{"compound": "intermetallic ZnAuAg3", "space_group": "P1", "method": "r2SCAN", "density of states within about 0.4 eV of the Fermi level [states/eV per atom]": 0.252, "energy relative to the Cm order with 100% unlike pairs [meV/atom]": 13.41}
{"compound": "hafnium tantalum niobium oxide (HfTaNb2O8)", "space_group": "C2/m", "method": "PBEsol", "density of states within about 0.4 eV of the Fermi level [states/eV per atom]": 0.505}
{"compound": "barium strontium iron selenide (Ba3SrFe2Se9)", "space_group": "P3m1", "system": "under an applied pressure of 3 GPa", "method": "LDA", "remark": "not the ground state", "density of states within about 0.4 eV of the Fermi level [states/eV per atom]": 0.757, "spin polarisation near the Fermi level [%]": 0.10, "largest spin moment on one atom [μB]": 2.749}
{"compound": "AlB2-type chromium diboride", "system": "under uniaxial strain of +1% in the [0001] direction", "method": "LAK", "density of states within about 0.4 eV of the Fermi level [states/eV per atom]": 0.442, "largest spin moment on one atom [μB]": 2.261, "observed": "unstrained CrB2 (hexagonal C32 (AlB2-type), P6/mmm): ordered moment = 0.5 μB (single crystal, for Cr, neutron scattering)"}
{"compound": "HfZrSbAs", "space_group": "P3m1", "method": "MS2", "density of states within about 0.4 eV of the Fermi level [states/eV per atom]": 0.289}
{"compound": "lanthanum copper sulfide (LaCuS3)", "space_group": "R-3c", "method": "LAK", "density of states within about 0.4 eV of the Fermi level [states/eV per atom]": 0.376}
{"compound": "calcium iron ruthenium oxide (Ca3FeRuO8)", "space_group": "R3m", "method": "AM05+U", "density of states within about 0.4 eV of the Fermi level [states/eV per atom]": 0.357, "spin polarisation near the Fermi level [%]": 32.47, "largest spin moment on one atom [μB]": 3.808}
{"compound": "scandium hafnium zirconium nitride (Sc2Hf5ZrN8)", "space_group": "I4/mmm", "method": "vdW-DF3-opt2", "density of states within about 0.4 eV of the Fermi level [states/eV per atom]": 0.288}
{"compound": "hafnium titanium copper silicide (HfTi2Cu4Si4)", "space_group": "Imm2", "system": "ε_biax = +1% in the (010) plane", "method": "BEEF-vdW", "density of states within about 0.4 eV of the Fermi level [states/eV per atom]": 0.520}
{"compound": "Hf3TiC2S2", "space_group": "P-3m1", "method": "PBEsol", "remark": "doubtful: the average over energy may be far from the value at the Fermi level itself, and can even change the other way", "density of states within about 0.4 eV of the Fermi level [states/eV per atom]": 0.208}
{"compound": "intermetallic Mo2WCo5Ni4", "space_group": "Pmm2", "system": "under an applied pressure of 6 GPa", "method": "TM", "density of states within about 0.4 eV of the Fermi level [states/eV per atom]": 1.128}
{"compound": "strontium cobalt zinc oxide (Sr3CoZnO6)", "space_group": "R-3c", "system": "ISPIN = 1", "method": "r2SCAN", "density of states within about 0.4 eV of the Fermi level [states/eV per atom]": 0.616, "energy relative to the ferromagnetic start [meV per Co atom]": 194.7}
{"compound": "magnetite (Fe3O4)", "space_group": "Fd-3m", "system": "+4.5% shear strain between [110] and [001]", "method": "r2SCAN", "remark": "doubtful: the cells may be in different spin or electronic states, so their differences needn't come from the stated change", "density of states within about 0.4 eV of the Fermi level [states/eV per atom]": 0.356, "spin polarisation near the Fermi level [%]": -75.19, "energy relative to the unstrained cell [meV/atom]": -0.595}
{"compound": "tin copper sulfide (Sn2Cu5S7)", "space_group": "C2", "method": "v2-sregTM", "density of states within about 0.4 eV of the Fermi level [states/eV per atom]": 0.388}
{"compound": "VSeS", "space_group": "Pm", "system": "on the lattice of TaSeS", "method": "vdW-DF", "density of states within about 0.4 eV of the Fermi level [states/eV per atom]": 0.596, "spin polarisation near the Fermi level [%]": 23.09, "largest spin moment on one atom [μB]": 1.084}
{"compound": "cesium uranium zirconium telluride (CsUZrTe5)", "space_group": "Pmma", "system": "strained +1.5% in shear between [001] and [010]", "method": "PBEsol", "density of states within about 0.4 eV of the Fermi level [states/eV per atom]": 0.885, "spin polarisation near the Fermi level [%]": 69.17, "largest spin moment on one atom [μB]": 1.784, "energy relative to the unstrained cell [meV/atom]": 0.235, "shear stress [GPa]": 0.150}